With OFR2, we obtain for MgZrPdZn (space group No. 216) a formation enthalpy of -0.5 eV per atom.
Calculations on Ga4AlP2As3 (space group No. 160) with r2SCAN yield a calculated electronic band gap of 1.5 eV.
With HSE06, we obtain for Ge3S4Se2 (space group No. 156) a calculated electronic band gap of 0.7 eV.
Calculations on Ba2ZrNbO6 (space group No. 225) with LAK yield a density of states within about 0.2 eV of the Fermi energy of 0.227 states/eV per atom.
As measured, MgZnO2 (alloy, P63mc) has a band gap of 4.5 eV (film). With r2SCAN, we obtain for MgZnO2 (space group No. 65) ((001) in-plane biaxial strain of -0.75%) a calculated minimum vertical band gap of 2.583 eV.
With r2SCAN+SOC, we obtain for InAl3P2Sb2 (space group No. 8) ((001) in-plane biaxial strain of +2%) an atomic volume of 26 A^3/atom.
Calculations on CaTl2I4 (space group C2/m) with GW (G0W0 from r2SCAN) yield a calculated minimum vertical band gap of 4.334 eV.
Calculations on Ga7AlSe8 (space group No. 156) with LDA yield an electron effective mass of 0.12 m_0.
Calculations on KHSe (space group No. 160) with r2SCAN (remark: without LO-TO splitting) yield a highest Γ-point phonon frequency of 2376 cm-1.
Calculations on CdMg2Zn2STe4 (space group No. 8) with HSE06 yield a calculated electronic band gap of 2.2 eV.
Calculations on AgGaBr4 (space group No. 5) with r2SCAN+D4 yield an ω_max(Γ) of the simulation cell of 278.3 cm-1.
Calculations on V4TiO8 (space group No. 12) with r2SCAN (remark: not the ground state) yield an atomic volume of 11 A^3/atom.
Calculations on NiCuSb2 (space group P-3m1) (-1% biaxial strain in the (11-20) plane) with CHGNet 0.3.0 (machine-learned potential) yield an elastic strain energy of 0.657 meV/atom and a mean in-plane stress σ_∥ (positive = tensile) of -0.556 GPa.
With PET-OMAD-S (machine-learned potential), we obtain for AlTe (space group No. 225) (+1.5% strain along [001], no Poisson relaxation) a lowest Γ-point phonon frequency excluding acoustic modes (imaginary reported as negative) of 128.0 cm-1.
Calculations on CsO2F2 (space group No. 12) with AM05 (remark: doubtful: the average over energy may be far from the value at the Fermi level itself, and can even change the other way) yield a density of states within about 0.2 eV of the Fermi energy of 1.088 states/eV per atom.
Experimentally, BaS3 (P21212) has a volume of 24.16 Å³/atom (diffraction). Calculations on BaS3 (space group No. 41) with PBEsol+D3(BJ) yield an atomic volume of 26 A^3/atom.